First-principles data

r2SCAN gives monoclinic Cs2H2P2O7 (C2/c, #15) a G-modulus of 9.9 GPa, a Young's modulus of 26.2 GPa, a ν of 0.32, a density of 3.54 g/cc, a B of 23.9 GPa and an elastic anisotropy index Aᵁ of 1.1.

r2SCAN gives perovskite SrIrO3 (Pnma) a G-modulus of 63.7 GPa, a Young's modulus of 172 GPa, a ν of 0.35, a density of 8.85 g/cc, a B of 189 GPa and an elastic anisotropy index Aᵁ of 0.61. Experiment gives it a bulk modulus of 187.1 GPa.

r2SCAN predicts that DyCuAl (P-62m) has a G-modulus of 44.3 GPa, a Young's modulus of 114 GPa, a ν of 0.29, a density of 7.45 g/cc, a B of 89.9 GPa and an elastic anisotropy index Aᵁ of 0.88.

r2SCAN predicts that cubic Sr2ZrTiO6 (Fm-3m, #225) has a G-modulus of 105 GPa, a Young's modulus of 262 GPa, a ν of 0.25, a density of 5.23 g/cc, a B of 178 GPa and an elastic anisotropy index Aᵁ of 0.11.

r2SCAN predicts that monoclinic KBiW2O8 (C2/c, #15) has a G-modulus of 33.9 GPa, a Young's modulus of 90.4 GPa, a ν of 0.33, a density of 7.46 g/cc, a B of 87.8 GPa and an elastic anisotropy index Aᵁ of 0.79. As measured, it has a density of 7.57 g/cm³ (single crystal).

r2SCAN gives cubic Cr4RuIr (F-43m, #216) a G-modulus of 148 GPa, a Young's modulus of 381 GPa, a ν of 0.29, a density of 11.5 g/cc, a B of 300 GPa and an elastic anisotropy index Aᵁ of 0.16.

r2SCAN gives Sc6AgAl5 (Cmmm) a G-modulus of 39.1 GPa, a Young's modulus of 101 GPa, a ν of 0.30, a density of 3.64 g/cc, a B of 82.7 GPa and an elastic anisotropy index Aᵁ of 7.3.

r2SCAN+rVV10 gives tetragonal BaSrBi (P4/nmm, #129) a G-modulus of 18.2 GPa, a Young's modulus of 44.4 GPa, a ν of 0.22, a density of 5.74 g/cc, a B of 26.5 GPa and an elastic anisotropy index Aᵁ of 0.49.

r2SCAN gives orthorhombic Pr3OsO7 (Cmcm, #63) a G-modulus of 71.5 GPa, a Young's modulus of 183 GPa, a ν of 0.28, a density of 7.63 g/cc, a B of 129 GPa and an elastic anisotropy index Aᵁ of 0.46.

r2SCAN gives monoclinic TiPtCu2 (P21/m, #11) a G-modulus of 62.2 GPa, a Young's modulus of 167 GPa, a ν of 0.34, a density of 11.3 g/cc, a B of 174 GPa and an elastic anisotropy index Aᵁ of 0.40.

r2SCAN gives Cu2GeTeS2 (Imm2) a G-modulus of 33.0 GPa, a Young's modulus of 85.7 GPa, a ν of 0.30, a density of 5.19 g/cc, a B of 70.9 GPa and an elastic anisotropy index Aᵁ of 0.76.

r2SCAN gives tetragonal Ca3HfPd4 (P4/mmm, #123) a G-modulus of 29.6 GPa, a Young's modulus of 78.4 GPa, a ν of 0.32, a density of 7.24 g/cc, a B of 74.5 GPa and an elastic anisotropy index Aᵁ of 0.17.

r2SCAN gives LaBiSnO6 (P-31c) a G-modulus of 51.1 GPa, a Young's modulus of 135 GPa, a ν of 0.32, a density of 6.92 g/cc, a B of 123 GPa and an elastic anisotropy index Aᵁ of 0.67.

r2SCAN predicts that tetragonal Nb5Pd4P4 (I4/m, #87) has a G-modulus of 77.8 GPa, a Young's modulus of 207 GPa, a ν of 0.33, a density of 8.62 g/cc, a B of 201 GPa and an elastic anisotropy index Aᵁ of 0.25.

r2SCAN+rVV10 predicts that monoclinic C17H13CuN3O6 (C2, #5) has a G-modulus of 11.2 GPa, a Young's modulus of 28.8 GPa, a ν of 0.29, a density of 1.85 g/cc, a B of 16.2 GPa and an elastic anisotropy index Aᵁ of 5.9.

r2SCAN predicts that tetragonal HfZrTi2P2 (I4mm, #107) has a G-modulus of 94.1 GPa, a Young's modulus of 236 GPa, a ν of 0.26, a density of 7.28 g/cc, a B of 162 GPa and an elastic anisotropy index Aᵁ of 0.48.

r2SCAN gives orthorhombic Ta2O5 (Pbam, #55) a G-modulus of 22.1 GPa, a Young's modulus of 50.1 GPa, a ν of 0.13, a density of 6.06 g/cc, a B of 21.4 GPa and an elastic anisotropy index Aᵁ of 10. Measurements on Ta2O5 (phase not stated) find a shear modulus of 58 GPa (effective C44 of textured sputtered film, surface acoustic waves), a Young's modulus of 144 GPa (film, dual ion beam sputtered, after annealing) and a Poisson's ratio of 0.23 (deposited film). Measurements on Ta2O5 (rhombic) find a density of 8.2 g/cm³.

r2SCAN+U gives monoclinic CsTiP2O7 (P21/c, #14) a G-modulus of 37.9 GPa, a Young's modulus of 93.4 GPa, a ν of 0.23, a density of 3.63 g/cc, a B of 57.7 GPa and an elastic anisotropy index Aᵁ of 0.60.

r2SCAN+rVV10 predicts that C4H8AgNO4S2 (P21/c) has a G-modulus of 7.0 GPa, a Young's modulus of 18.8 GPa, a ν of 0.34, a density of 2.53 g/cc, a B of 18.2 GPa and an elastic anisotropy index Aᵁ of 1.3.

r2SCAN gives orthorhombic V3W2Si3 (Ibam, #72) a G-modulus of 143 GPa, a Young's modulus of 358 GPa, a ν of 0.25, a density of 9.38 g/cc, a B of 243 GPa and an elastic anisotropy index Aᵁ of 0.07.

r2SCAN+U gives beta-Ni2P2O7 a G-modulus of 68.5 GPa, a Young's modulus of 178 GPa, a ν of 0.30, a density of 4.18 g/cc, a B of 148 GPa and an elastic anisotropy index Aᵁ of 0.90. In the lab, it shows a density of 4.1698 g/cm³ (β, single crystal, 853 K, X-ray density, high-temperature Weissenberg X-ray).

r2SCAN predicts that orthorhombic Ni5Si3 (Cmmm, #65) has a G-modulus of 84.3 GPa, a Young's modulus of 225 GPa, a ν of 0.33, a density of 7.35 g/cc, a B of 221 GPa and an elastic anisotropy index Aᵁ of 0.60. In experiments on Ni5Si3 (phase not stated), the Young's modulus is 176.58 GPa.

r2SCAN gives rhombohedral BaSr2V2O8 (R-3m, #166) a G-modulus of 39.7 GPa, a Young's modulus of 103 GPa, a ν of 0.30, a density of 4.77 g/cc, a B of 84.7 GPa and an elastic anisotropy index Aᵁ of 0.31.

r2SCAN predicts that tetragonal SrMgRh2Ge2 (P4mm, #99) has a G-modulus of 36.3 GPa, a Young's modulus of 92.2 GPa, a ν of 0.27, a density of 6.22 g/cc, a B of 61.4 GPa and an elastic anisotropy index Aᵁ of 1.3.

r2SCAN+rVV10 predicts that GdSb (Fm-3m) has a G-modulus of 39.4 GPa, a Young's modulus of 98.0 GPa, a ν of 0.24, a density of 7.64 g/cc, a B of 63.3 GPa and an elastic anisotropy index Aᵁ of 1.4.

r2SCAN gives rhombohedral SrMgIrZn (R3m, #160) a G-modulus of 22.7 GPa, a Young's modulus of 60.2 GPa, a ν of 0.32, a density of 6.49 g/cc, a B of 52.1 GPa and an elastic anisotropy index Aᵁ of 0.65.

r2SCAN predicts that inverse spinel CuGa2O4 (P4122, #91) has a G-modulus of 76.7 GPa, a Young's modulus of 203 GPa, a ν of 0.33, a density of 6.19 g/cc, a B of 191 GPa and an elastic anisotropy index Aᵁ of 0.85. As measured, CuGa2O4 (spinel, Fd-3m) has a density of 6.17 g/cm³ (X-ray density).

r2SCAN predicts that tetragonal BaRu2P2 (I4/mmm, #139) has a G-modulus of 52.3 GPa, a Young's modulus of 133 GPa, a ν of 0.27, a density of 6.69 g/cc, a B of 90.3 GPa and an elastic anisotropy index Aᵁ of 1.5.

r2SCAN+rVV10 gives tetragonal Al2BiP (I-42d, #122) a G-modulus of 37.1 GPa, a Young's modulus of 93.8 GPa, a ν of 0.26, a density of 4.81 g/cc, a B of 66.3 GPa and an elastic anisotropy index Aᵁ of 0.56.

r2SCAN gives cubic Zr3Al3N (Fd-3m, #227) a G-modulus of 94.2 GPa, a Young's modulus of 232 GPa, a ν of 0.23, a density of 5.31 g/cc, a B of 144 GPa and an elastic anisotropy index Aᵁ of 0.00.

r2SCAN predicts that hexagonal NbMn6Ge6 (P6/mmm, #191) has a G-modulus of 105 GPa, a Young's modulus of 256 GPa, a ν of 0.21, a density of 7.88 g/cc, a B of 149 GPa and an elastic anisotropy index Aᵁ of 0.10.

r2SCAN+U predicts that MoO(PO4) (Cc) has a G-modulus of 45.5 GPa, a Young's modulus of 111 GPa, a ν of 0.22, a density of 3.96 g/cc, a B of 51.0 GPa and an elastic anisotropy index Aᵁ of 2.1. Measurements on MoO(PO4) (P4/n) find a density of 4.19 g/cm³ (single crystal, X-ray density, X-ray diffraction).